First-principles data

ilmenite FeTiO₃ (space group R3̄) | rev-vdW-DF2 | unit-cell parameter a: 5.055 Å | c-axis lattice parameter: 13.959 Å [lab value: a = 5.08, c = 14.08 Å (ilmenite)]
C14 ScMn₂ (space group P6₃/mmc) | vdW-DF3-opt2 | unit-cell parameter a: 4.840 Å | c-axis lattice parameter: 8.024 Å [lab value: a = 5.03, c = 8.19 Å (MgZn2 type (C14))]
FeAl2O4 (space group Fd-3m) | AM05 | unit-cell parameter a: 8.136 Å [lab value: a = 8.12 Å (H1_1 (spinel type), diffraction)]
tetragonal KBH₄ | MS2 | unit-cell parameter a: 4.679 Å | c-axis lattice parameter: 6.557 Å [lab value: a = 4.684, c = 6.571 Å (low-temperature tetragonal, below 197 K)]
monoclinic WO2 (space group P21/c) | vdW-DF3-opt2 | unit-cell parameter a: 5.582 Å | unit cell dimension b: 4.917 Å | c-axis lattice parameter: 5.679 Å | interaxial angle β: 120.65 degrees [lab value: a = 5.557, b = 4.899 Å (single crystal, 104 K, synchrotron single-crystal X-ray diffraction, on the paper's own axes)]
CuCd(SeO3)2 (space group P21/c) | r2SCAN0 | unit-cell parameter a: 7.459 Å | unit cell dimension b: 10.405 Å | c-axis lattice parameter: 7.282 Å | interaxial angle β: 94.16 degrees
BaFe12O19 (space group P63/mmc) | r²SCAN | unit-cell parameter a: 5.870 Å | c-axis lattice parameter: 23.106 Å [lab value: a = 5.876, c = 23.17 Å (magnetoplumbite (M-type), 298 K)]
Hf₂Au (space group I4/mmm) | RPBE | unit-cell parameter a: 3.273 Å | c-axis lattice parameter: 11.843 Å [lab value: a = 3.231, c = 11.606 Å (C11b)]